Simulation summary

formula	symmetry	case	method	remark	result	experiment
Ga2PSb	I-42d	(110) surface, 16.3 Å film	PBEsol+D3(BJ)	-	conduction band minimum below the vacuum level 3.99 eV	-
TiSn₃S₆Se₂	No. 164	neutral vacant S site (site 1 of 3), 36-atom simulation cell, with respect to the elemental phases	HSE06+D3(BJ)	doubtful: it includes the strain energy of another functional's geometry	formation energy E_f 1.99 eV	-
CrIrPt2	P4/mmm	Cu substituting for Pt, 1 in 16	DFT (r2SCAN)	-	DOS near EF (about ±0.4 eV) 0.961 states/eV per atom; spin polarisation of the electronic states near the Fermi level 45.96 %; net spin magnetization integrated over the cell 20.16 Bohr magnetons; largest atomic spin magnetic moment 2.997 Bohr magnetons	-
ZrTi₂VN₄	No. 166	(11-20)-oriented surface, 7.5 Å thick layer	HISS	doubtful: it includes the strain energy of another functional's geometry	γ_surf 2.61 J/m²	-
Ge₇SSe₃Te₃	No. 8	-	DFT (r2SCAN)	-	length of lattice vector a 7.694 Å; cell parameter along the b axis 4.027 Å; c 23.20 Å	-
SnSSe	No. 12	-	r2SCAN+D3(BJ)	-	V/N 24.7 Å3/atom	-
Cd4ZnTe5	Cm	neutral Te vacancy (site 1 of 5), 30-atom cell, from the pure elements	AM05	doubtful: it includes the strain energy of another functional's geometry	formation energy E_f 2.57 eV	-
Sc3VO6	R-3	Hf substituting for V (site 2 of 2), 1 in 4	DFT (r2SCAN)	-	net spin magnetization integrated over the cell 7 Bohr magnetons; largest atomic spin magnetic moment 1.994 Bohr magnetons	-
Y₆AgAuZn₄	No. 139	-	DFT (r2SCAN)	-	DOS near EF (about ±0.4 eV) 0.683 states/eV per atom; alloy formation enthalpy from the P4/mmm parent compounds Y₃AgZn₂ and Y₃AuZn₂ -1.426 meV per atom	-
pyrite-type ZnO₂	-	-	DFT (r2SCAN)	-	computed bandgap 2.79 eV	ZnO2 (Pa-3): band gap = 4.6 eV (nanostructure, optical absorption)
AuAgF₅	No. 15	Cd-for-Ag substitution, on 1 of 4 sublattice sites	r2SCAN+D3(BJ)	-	substitution energy E_sub -3.52 eV	-
Pb₂ZrSnO₆	No. 146	-	DFT (r2SCAN)	-	CBM effective mass 0.37 m_e	-
Ba₂CuAsO	No. 11	-	MACE-MPA-0 (machine-learned potential)	-	V/N 24.7 Å3/atom	-
Cs₂Hg₃Ge₂S₈	No. 2	(110)-oriented surface, 8.0 Å thick layer	HSEsol	-	conduction band minimum below the vacuum level 3.37 eV	-
V₃Ag₂	No. 139	(110)-oriented surface, 8.5 Å thick layer	BEEF-vdW	-	DOS near EF (about ±0.2 eV) 0.842 states/eV per atom	-
WSe₂	No. 187	Mo-for-W substitution (site 1 of 3), on 1 of 12 sublattice sites	r2SCAN+rVV10	-	length of lattice vector a 3.303 Å; c 26.48 Å; average distance from the dopant site to its 6 nearest neighbors 2.531 Å; per-atom volume change ΔV/V0 -0.040 %	-
ordered Ge₃.₅Si₂.₅C	No. 160	neutral vacant Si site (next to 4 Ge), 42-atom host supercell	DFT (LDA)	-	DOS near EF (about ±0.4 eV) 0.165 states/eV per atom	-
Fe₅Si	No. 164	Al-for-Si substitution, on 1 of 6 sublattice sites	GAM	doubtful: it includes the strain energy of another functional's geometry	substitution energy E_sub 1.47 eV	-
SnPb7S2Se2Te4	I4mm	-	PET-OMat-S (machine-learned potential)	-	V/N 32.0 Å3/atom	-
Zr₄GeP₂	No. 11	neutral H interstitial, 28-atom host supercell	DFT-PBEsol	-	DOS near EF (about ±0.4 eV) 0.454 states/eV per atom	-
CrMn₂Pt	No. 123	neutral Cr-on-Pt antisite defect, 32-atom simulation cell, with respect to the elemental phases	PET-OMat-S (machine-learned potential)	-	formation energy E_f 1.80 eV	-
TiPt₅P	No. 123	Zr-for-Ti substitution, on 1 of 4 sublattice sites	DFT (LDA)	-	DOS near EF (about ±0.4 eV) 0.583 states/eV per atom	-
WSSe	No. 62	isolated sheet, 3L	r2SCAN+D3(BJ)	-	cleaving energy 0.48 J/m²	-
ordered K₁.₅Na₁.₅Bi	No. 156	-	hybrid DFT (HSE06)	-	length of lattice vector a 5.663 Å; c 10.85 Å	-